First-principles data

crystal, symmetry, case, functional, result, experiment
Y2Cu2Au, C2/m, -, r²SCAN, states at Fermi level with spin-orbit coupling 0.63 per eV per atom, -
tetragonal intermetallic LaNi2Sn2, #139, 119Sn Mössbauer spectroscopy, r²SCAN, isomer shift against CaSnO3 or SnO2 (Sn) 1.73 mm/s; quadrupole splitting (Sn) -1.12 mm/s; field gradient Vzz (Sn) 13.6 ×10²¹ V/m²; field gradient's asymmetry (Sn) 0.00, -
CaNi4As2, R-3m, -, r²SCAN, colour CIELAB (L*) 76; colour CIELAB (a*) 5; colour CIELAB (b*) 5; colour CIELAB (C*) 7, -
monoclinic intermetallic YCu11Al, #12, -, r²SCAN, mean Bader charge (Y) 1.77 e; mean Bader charge (Cu) -0.31 e; mean Bader charge (Al) 1.66 e, -
Ti3ZnGa2, P4/mmm, -, r²SCAN, elastic constant (C11) 221 GPa; elastic constant (C12) 53.5 GPa; elastic constant (C13) 92.9 GPa; elastic constant (C33) 176 GPa; elastic constant (C44) 112 GPa; elastic constant (C66) 47.8 GPa, -
Cu5Sn, Cmmm, -, r²SCAN, permittivity at 633 nm (ε1) -12; permittivity at 633 nm (ε2) 8.0, -
MnScIrO6, P-31c, -, r²SCAN+U, states at Fermi level with spin-orbit coupling 0.23 per eV per atom, -
monoclinic C6H10Cl2N4, #14, -, r²SCAN+rVV10, volume 9.7 Å³/atom, "volume = 11.16 Å³/atom (100 K, diffraction)"